Simulation summary

WSiC$_2$ in No. 186 | PBEsol | enthalpy of formation 0.3 eV per atom
Ti2Ag in I4/mmm | LDA | mean density of states in a window of roughly ±0.2 eV centred on E$_F$ 0.789 states/eV per atom | ⟨v$_F$⟩ 3.208 10⁵ m/s
rock-salt sodium chloride | PBEsol (remark: without LO-TO splitting) | highest optical phonon frequency at Γ 171 cm^-1 [observed: NaCl (Fm-3m): highest zone-centre phonon = 164 cm⁻¹ (film, far-infrared transmission)]
lanthanum oxyfluoride in No. 166, in the YOF lattice | LDA | calculated VBM–CBM gap 4.3 eV
B2 VRu in No. 221, strained +3.6% in shear between [001] and [110] | TPSS | mean density of states in a window of roughly ±0.2 eV centred on E$_F$ 1.567 states/eV per atom | ⟨v$_F$⟩ 3.070 10⁵ m/s | strain-induced change in total energy 6.429 meV per atom | shear stress 4.144 GPa
B$_2$AlN$_3$ in No. 119 | optB86b-vdW | volume 7 Å3/atom
TaNb in No. 221 | PBE | single-crystal elastic constant C44 47.64 GPa | direction-averaged ω$_p$ 8.874 eV | ρ$_{0λ}$ averaged over transport directions 4.099 10⁻¹⁶ Ω m² | VRH Poisson's ratio 0.375 | longitudinal sound velocity v$_l$ (polycrystalline) 4.481 km/s | shear sound speed (polycrystalline) 2.003 km/s
rock-salt calcium selenide | PET-OMAD-S (machine-learned potential) | bulk modulus B 48 GPa [observed: bulk modulus = 49 GPa (NaCl type, mean cation polyhedral modulus, equals crystal's by symmetry)]
LiMgPdSn in No. 216 | PET-OMAD-S (machine-learned potential) | volume 17 Å3/atom [observed: volume = 16.54 Å³/atom (diffraction)]
rock-salt CaS in Fm-3m, at 3 GPa | PET-OMAD-S (machine-learned potential) | volume 21 Å3/atom [observed: CaS (Fm-3m) at ambient pressure: volume = 23.03 Å³/atom (diffraction)]
RbLuTe$_2$ in No. 166 | PBEsol | bulk modulus B 31 GPa
tetragonal zirconia, +3% uniaxial strain parallel to [110] | LDA | strain-induced change in total energy 13.54 meV per atom | uniaxial stress σ (positive in tension) 13.20 GPa
InAl3P4 in P-43m | PBEsol | calculated VBM–CBM gap 1.6 eV
wurtzite zinc sulfide, +0.5% uniaxial strain parallel to [0001] | PBEsol | unit cell dimension a 3.774 Å | c-axis length 6.233 Å | volumetric mass density 4.210 g/cc | mean distance to the closest neighbouring atom 2.318 Å | minimum first-shell distance around Zn 2.318 Å | longest Zn–neighbour distance in the first coordination sphere 2.325 Å [observed: unstrained ZnS (wurtzite 2H, P63mc): density = 4.09 g/cm³ (X-ray density); unstrained ZnS (wurtzite, P63mc): a = 3.82, c = 6.25 Å]
aluminum antimonide in No. 216 | PBE | calculated lowest direct bandgap 1.312 eV [observed: smallest direct gap = 2.22 eV (300 K, optical)]
Ba$_2$LaIrO$_6$ in No. 148, in the Ba$_2$LaTaO$_6$ lattice | PBEsol | net magnetic moment μ 0.2 μB/atom